Calculated properties

| Crystal | Symmetry | Case | Method | Result | measured |
|---|---|---|---|---|---|
| trigonal Cd6Be2Se5Te3 | P3m1 | - | DFT-HSE06 | calculated smallest direct gap 0.943 eV; hole mass (harmonic mean over directions) 0.331 m_e | - |
| tetragonal Cu2CaGeTe4 | I-42m | -2.4% (100) biaxial strain | GAM | calculated smallest direct gap 0.611 eV | - |
| trigonal AcScSeO6 | P312 | fixed AcScTeO6 cell | DFT-r2SCAN | calculated smallest direct gap 2.541 eV | - |
| monoclinic Ba2Cu2Cd2S5 | C2/m | +2% uniaxial strain parallel to [001] | DD-RSH-CAM+SOC | calculated smallest direct gap 2.732 eV | unstrained Ba2Cu2Cd2S5 (C2/m): band gap 2.21 eV (UV-vis diffuse reflectance) |
| BiInSb2S6 | Cm | at 4 GPa | HSE06+D3(BJ) | calculated smallest direct gap 1.233 eV | - |
| Rb4KH5 | R-3m | - | SCAN+rVV10 | calculated smallest direct gap 3.302 eV | - |
| rhombohedral Pb3CdS2Se2 | R-3m | - | DFT-HSE06 | calculated smallest direct gap 1.081 eV | - |
| tetragonal Li6S2Se | I4/mmm | - | LDA (VWN) | calculated smallest direct gap 3.261 eV | - |
| trigonal magnesium oxide | P3m1 | shear strain of +1.2% between the [1-100] and [11-20] directions | DFT-HSE06 | calculated smallest direct gap 5.218 eV | unstrained MgO (Fm-3m): band gap 7.8 eV |
| rhombohedral CsScS2 | R-3m | - | DFT-HSE06 | calculated smallest direct gap 3.474 eV | - |
| InAl3P3As | Amm2 | - | LAK | calculated smallest direct gap 1.758 eV | - |
| orthorhombic Ba2ZnO3 | Immm | - | DFT-PBEsol | calculated smallest direct gap 0.861 eV | - |
| ZnSnSSe | Cm | - | DFT-HSE06 | calculated smallest direct gap 2.170 eV | - |
| LiAgB2S4 | I-4 | - | DD-r²SCANH | calculated smallest direct gap 3.833 eV | - |
| Ca3AlO4F | I4/mcm | - | DFT-PBEsol | calculated smallest direct gap 5.130 eV | - |
| rhombohedral HgZn5S4Te2 | R3 | shear strain of +1.5% between the [11-20] and [0001] directions | DFT (LDA) | calculated smallest direct gap 0.433 eV | - |